Calculations on ordered Hf0.25Ti0.75O2 (P2/c) with r2SCAN+DMFT at 600 K yield a share of one kind of magnetic ion in the states at the poorer edge of the gap by DMFT of 0.00 %. With derived from diffusion Monte Carlo on cohesion (with LDA's fixed nodes) and from the RPA on formation and cohesion (on r2SCAN's orbitals), we obtain for SrAl2Sb2O7 (R32) a shortfall of the RPA's cohesive energy of 0.26 eV per atom. With r2SCAN, we obtain for AlFeNaH6(331) (F-43m) (no spin) (remark: perhaps lowered by a distortion) a surface energy of 0.20 J/m². Calculations on BeCa2N2 (I4/mmm) with AFQMC on cohesion (against r2SCAN) yield a correction by AFQMC to the cohesive energy of -0.21 eV per atom. With HSE06+D3, we obtain for CrOF (Pmn21) a volume of 10.3 Å³ per atom. With HSE06, we obtain for andalusite-type Al2GeO5 a calculated band gap of 5.74 eV. Calculations on Ag3GeTe4 (I-42m) with r2SCAN+rVV10 yield a density of 6.17 g/cm³, an energy above competing phases of 26 meV/atom, a cohesive energy of 2.99 eV/atom and a states at Fermi level of 0.59 per eV per atom. Calculations on Fe17Mn12 (I-43m) with PBEsol+DMFT at 600 K with a fixed double counting, paramagnetic yield a paramagnet's gap by DMFT of 0.0 eV, a largest instantaneous local moment along one axis by DMFT of 2.66 μB and a paramagnet's largest lasting local moment along one axis by DMFT of 2.30 μB. With HSE06, we obtain for Ba2TeSe2 (I4/mmm) a calculated least direct gap of 2.36 eV. With r2SCAN, we obtain for PdCr3N (P-4m2) a largest atomic moment of 2.60 μB, a magnetisation of 0.00 T, a size of the spin polarisation at Fermi level of 0.00 % and a lead of parallel spins over the best other order of -428 meV per magnetic atom. With r2SCAN, we obtain for Co2Y13 (C2/m) a volume of 30.1 Å³ per atom. With r2SCAN, we obtain for Sc5RbS8 (C2/m) a shear modulus of 29 GPa and a Young's modulus of 74 GPa. Calculations on Nb3Sr2Li2O10 (I4/mmm) with r2SCAN yield a bulk modulus of 126 GPa. With r2SCAN, we obtain for AlGaTm (P-62m) (no spin) a shear modulus of 48 GPa and a Young's modulus of 121 GPa. Calculations on ZnBaOSe (Cmcm) with r2SCAN+rVV10 yield a volume of 20.5 Å³ per atom. Calculations on SnAg2TeSe2 (Cmc21) with HSE06 yield a calculated band gap of 0.75 eV. With r2SCAN, we obtain for MoCr3La2Sr2O12 (C2/m) a volume of 11.8 Å³ per atom. Calculations on 3R-niobium diselenide with rev-vdW-DF2 yield a density of 6.36 g/cm³, an energy above competing phases of 5 meV/atom and a states at Fermi level of 0.96 per eV per atom. In experiments on NbSe2 (P63/mmc), the density is 6.48 g/cm³. Calculations on Cs2NaAlF6 (Fm-3m) with r2SCAN yield an energy of formation of -3.42 eV per atom. Calculations on Ca3BN3 (P4/mmm) with r2SCAN yield a bulk modulus of 88 GPa. With HSE06, we obtain for AlKSi3O8 (P-1) a calculated least direct gap of 6.91 eV. With r2SCAN, we obtain for CoScSi3 (Cmmm) a shear modulus of 79 GPa and a Young's modulus of 200 GPa. With r2SCAN+U, we obtain for NiLi2P2O7 (P21) a calculated least direct gap of 4.63 eV. Calculations on Al3TaZr4 (I4/mcm) with r2SCAN yield a bulk modulus of 117 GPa. Calculations on Al2CoF9(01-11) (P-3m1) with r2SCAN yield a surface energy of 0.77 J/m². With AFQMC on the volume (with the RPA's size correction), we obtain for Mg(OH)F (Pnma) a bulk modulus by AFQMC of 69 GPa, a volume by AFQMC of 9.03 Å³ per atom and a correction by AFQMC to the volume of 0.6 %. Experimentally, Mg(OH)F (Pnma) has a volume of 9.10 Å³/atom (diffraction). Calculations on Cr3B4 (Immm) (element: B, temperature: 1200, vacancies: 2) with PET-OMat, by classical dynamics (remark: perhaps an upper limit) yield a log10 of B's tracer diffusion coefficient (or its upper limit) at 1200 K with 2% of its sites empty, in dynamics under a universal potential of -8.83 cm²/s. Calculations on cubic antiperovskite Mg3SbN with r2SCAN+rVV10 yield a volume of 16.3 Å³ per atom. Calculations on SnGaAgSe4 (I-4) with r2SCAN yield a density of 5.28 g/cm³, an energy above competing phases of 2 meV/atom and a cohesive energy of 3.22 eV/atom. When SnGaAgSe4 (tetragonal) is measured, the density is 5.419 g/cm³ (calculated from X-ray cell). With the RPA on formation and cohesion (on r2SCAN's orbitals), we obtain for spinel CdIn2O4 (Fd-3m) (remark: from fcc In) a formation energy by the RPA of -1.71 eV per atom. With r2SCAN, we obtain for Co2Gd3Ge4 (C2/m) a net moment of 0.00 μB per atom. Calculations on VInO3 (Pnma) with r2SCAN+U yield a volume of 10.9 Å³ per atom.